DFT results

At the DFT-PBEsol level, TaIr2Al (space group P4/mmm) shows a V/N of 14 A^3/atom.
According to MACE-MPA-0 (machine-learned potential), α-Ta2C (+1% uniaxial deformation along [0001]) has a V/N of 14 A^3/atom. In the lab, unstrained Ta2C (P-3m1) shows a volume of 13.77 Å³/atom (293 K, diffraction).
According to MACE-MPA-0 (machine-learned potential), TaN (space group P6_3mc) (remark: doubtful: it relaxed to a cell whose proportions differ from the given one's by over 8%) has a V/N of 13 A^3/atom. In the lab, TaN (P6/mmm) shows a volume of 11.28 Å³/atom (diffraction).
At the DFT (LDA) level, CsCl-type HfRu shows a V/N of 16 A^3/atom. Experiment gives HfRu (Pm-3m) a volume of 16.90 Å³/atom (diffraction).